ordered PbSe0.8Te0.2 [#156] by PBEsol => volume 36 Å3/atom
Cd2Pb2Se3Te [#156] by PET-MAD-S 1.6 (machine-learned potential) => lowest q = 0 optical phonon frequency ν_opt (minus sign if imaginary) -32.16 1/cm
Mn3Ni2 [#123] by SevenNet-0 (machine-learned potential) => heat of formation 0.0 eV atom⁻¹
Mg7CuO8 [#166] by r2SCAN => magnetic moment per atom 0.1 μB per atom
Zr2TaNbGe2 [#71] by PBEsol+DMFT => largest paramagnetic-state d-shell local moment at long times 0.054 Bohr magnetons, max. instantaneous d moment 1.692 Bohr magnetons, quasiparticle mass enhancement 1.024
Ba2TiSnO6 [#225], -1.5% biaxial strain in the (001) plane by PBEsol (remark: without LO-TO splitting) => highest-frequency Γ mode without LO–TO splitting 782 1/cm
SrHfTeO6 [#149], on the lattice of SrPtTeO6 by SevenNet-l3i5 (machine-learned potential) => elastic stiffness constant C44 36.72 GPa, polycrystalline Poisson's ratio ν (Hill average) 0.322, polycrystalline longitudinal elastic wave velocity vl 5.007 km s⁻¹, isotropic aggregate VS 2.565 km s⁻¹, θD from elastic constants 348.9 K
PdFeCl4 [#82], spins parallel by sX-LDA => theoretical VBM–CBM gap 2.1 eV
B2PSb [#156] by r2SCAN => shear modulus (VRH average) 117.3 GPa, aggregate Young's modulus Y (VRH) 269.6 GPa, elastic stiffness constant C11 295.7 GPa, elastic stiffness constant C12 50.80 GPa, elastic stiffness constant C13 25.05 GPa
CuGa2S4 [#164], on the lattice of CrGa2S4 by r2SCAN-L => theoretical VBM–CBM gap 0.0 eV
HfTiV2Si4 [#47] by PBEsol => heat of formation -0.4 eV atom⁻¹
Rb2NaTa3O9 [#164] by PBEsol => volume 13 Å3/atom
HfSnTe4 [#164], at 4 GPa by rev-vdW-DF2 => theoretical VBM–CBM gap 0.0 eV
ZrIr6Al [#123], +1% uniaxial strain along [001] by MGGAC => density of electronic states g(E) within roughly 0.2 eV on either side of the Fermi level 0.749 states/eV per atom
BaCu2TiS4 [#23] by MACE-MPA-0 (machine-learned potential) => heat of formation -1.1 eV atom⁻¹
Pd4Ag2MgZn [#123] by PET-MAD-S 1.6 (machine-learned potential) (remark: without LO-TO splitting) => highest-frequency Γ mode without LO–TO splitting 301 1/cm
HfNb2MoC4 [#12] by vdW-DF-C09 => theoretical VBM–CBM gap 0.0 eV
TaNbIr [Fmmm] by HSE06 => lowest q = 0 optical phonon frequency ν_opt (minus sign if imaginary) 94.30 1/cm
Nb2As2P [Cm] by HSE12 => density of electronic states g(E) within roughly 0.2 eV on either side of the Fermi level 0.365 states/eV per atom
SrCaO2 [R-3m], +2% biaxial strain in the (0001) plane by PET-OMat-S+D3(BJ) (machine-learned potential) => E(ε) − E(0) 7.507 meV per atom, average of the two in-plane principal stresses (tension taken as positive) 3.814 GPa
Ag5HF4 [R-3m] by r2SCAN => density of electronic states g(E) within roughly 0.2 eV on either side of the Fermi level 0.059 states/eV per atom
Mg5Pd4Pt [#123] by r2SCAN => volume 16 Å3/atom
Hf2TiSe6 [#12], +1% uniaxial strain along [010] by HSE06+D3 => theoretical minimum vertical band gap 0.763 eV, E(ε) − E(0) 0.814 meV per atom, stress along the uniaxial loading direction (positive for tension) 1.141 GPa
TiInF6 [R-3m] by PBEsol => mean NN distance 1.956 Å, mean distance between the titanium site and the 6 closest atoms 1.870 Å
HgZn3S2Se2 [#25] by Stillinger-Weber (force field) => lowest q = 0 optical phonon frequency ν_opt (minus sign if imaginary) 50.79 1/cm
LaY3Si4 [Cm], Cm order with 39% unlike pairs by HSE06 (remark: doubtful: it includes the strain energy of another functional's geometry) => energy relative to the Amm2 ordering with 39% unlike pairs -11.99 meV per atom
ordered CdSe0.25Te0.75 [#156] by r2SCAN => volume 34 Å3/atom
KBe4As3 [P4/mmm] by sX-LDA => theoretical VBM–CBM gap 0.8 eV
ordered SnS0.5Te0.5 [#166] by r2SCAN+rVV10 => 589 nm reflectivity 66.87 %, real part of the complex refractive index at 589 nm 4.639, extinction coefficient k at 589 nm 4.921, real part of the complex refractive index at 193 nm 0.884, extinction coefficient k at 193 nm 1.711
Na3Mn2BiO6 [C2/m], at 10 GPa by HSE06 => volume 11 Å3/atom
BaCd2P2 [#164], +3% biaxial strain in the (11-20) plane, other dimensions held by HSE06@PBE => theoretical VBM–CBM gap 1.1 eV [measured: unstrained BaCd2P2 (P-3m1): band gap = 1.51 eV (extrapolated with Varshni's formula, for 0 K, by photoluminescence)]
NaGaTe2 [R-3m] by LDA => volume 26 Å3/atom